Calculated properties

formula	space group	system	measured	functional	remark	result
cubic AgZnIn	F-43m, #216	-	-	SG4	-	cell volume per atom 20.6 Å³ per atom
trigonal Ga4Al2P5Sb	P3m1, #156	-	-	DFT-PBEsol	-	E_f -0.33 eV per atom
tetragonal Mg2HfZn3	P4/mmm, #123	-	-	WC	-	mean density of states in a window of roughly ±0.2 eV centred on E_F 0.391 states/eV per atom
orthorhombic TiGeSi2O8	Immm, #71	-	-	r2SCAN+D3(BJ)	-	min. optical phonon freq. at Γ (imag. as negative) 129.7 1/cm; direction-averaged optical dielectric constant 4.363; mean long-wavelength refractive index 2.089
rhombohedral SrCu	R-3m, #166	-3% uniaxial strain along [0001], other dimensions held	-	r2SCAN+SOC	-	mean density of states in a window of roughly ±0.2 eV centred on E_F 0.537 states/eV per atom; mean carrier speed at the Fermi energy 5.067 10⁵ m/s; E_strain 3.462 meV atom⁻¹; σ_uniaxial (tensile > 0) -1.193 GPa
trigonal KAgPtF6	P312, #149	-	-	DFT-HSE06	-	calculated minimum direct band gap 4.174 eV
15R-SiC	-	+1.6% biaxial strain in the (11-20) plane, other dimensions held	-	DFT-PBEsol	-	min. optical phonon freq. at Γ (imag. as negative) 159.8 1/cm
rhombohedral MgCN2	R-3m, #166	+3% uniaxial strain along [0001]	-	DFT-HSE06	-	calculated bandgap energy 4.74 eV
wurtzite CdTe	-	-1% uniaxial strain along [0001]	CdTe (P63mc): band gap = 1.47 eV (film, UV-Vis absorption)	DFT-r2SCAN	-	calculated bandgap energy 1.25 eV
Sc2Rh3In2	R-3m	-	-	DFT-r2SCAN	-	calculated bandgap energy 0.00 eV
tetragonal Ta4AlGa	I422, #97	-	-	rev-vdW-DF2	-	mean density of states in a window of roughly ±0.2 eV centred on E_F 0.550 states/eV per atom
trigonal CdHgZn6Te8	P3m1, #156	-	-	DFT-r2SCAN	-	cell volume per atom 30.2 Å³ per atom
rhombohedral Sn6Si3Ge	R3m, #160	at 3 GPa	-	DFT-r2SCAN	-	a-axis lattice constant 4.277 angstrom; length of lattice vector c 52.47 angstrom; crystallographic density D_x 5.209 g cm⁻³; ⟨d_NN⟩ 2.553 angstrom; shortest Si–neighbor distance in the first coordination shell 2.373 angstrom; maximum first-shell Si–neighbour separation r_max 2.600 angstrom
cubic GdMnCo4	F-43m, #216	-	-	DFT-HSE06	not the ground state	net spin moment 2.94 μ_B/atom
Zr2BS	P63/mmc	-	-	DFT-PBEsol	-	ρ(300 K) 32.7 μΩ-cm
CuPt3Cd8	Pm-3m	-	-	DFT-r2SCAN	-	mean density of states in a window of roughly ±0.4 eV centred on E_F 0.361 states/eV per atom; highest Γ-point phonon frequency of the simulation cell 160.0 1/cm; ΔH_mix relative to PtCd2 (Fm-3m) and CuCd2 (Fm-3m) 8.395 meV atom⁻¹
orthorhombic Mo2CoB2	Immm, #71	+1% biaxial strain in the (001) plane	-	rev-vdW-DF2	-	mean density of states in a window of roughly ±0.2 eV centred on E_F 0.539 states/eV per atom
tetragonal Cu2GaBS4	I-4, #82	-	-	revPBE0	-	calculated bandgap energy 3.82 eV
Sr3Ga2O6	I4/mmm	-	-	DFT-PBEsol	-	mean long-wavelength refractive index 2.050
rhombohedral MgCd3STe3	R3m, #160	-	-	PBEsol+U	-	electron effective mass 0.09 m0
tetragonal HfTi2Ag3	P4/mmm, #123	-	-	optB88-vdW	-	calculated bandgap energy 0.00 eV
rhombohedral PtCo3Si4	R3, #146	-	-	DFT-PBEsol	-	min. optical phonon freq. at Γ (imag. as negative) 120.8 1/cm
Cr3Pd2	Fmmm	-	-	HISS	-	calculated bandgap energy 0.00 eV
orthorhombic V2BC	Amm2, #38	-	-	PBEsol+DMFT	-	largest screened d-shell local moment in the paramagnetic phase 0.103 μ_B; max. d-shell μ_inst 1.768 μ_B; quasiparticle mass enhancement 1.191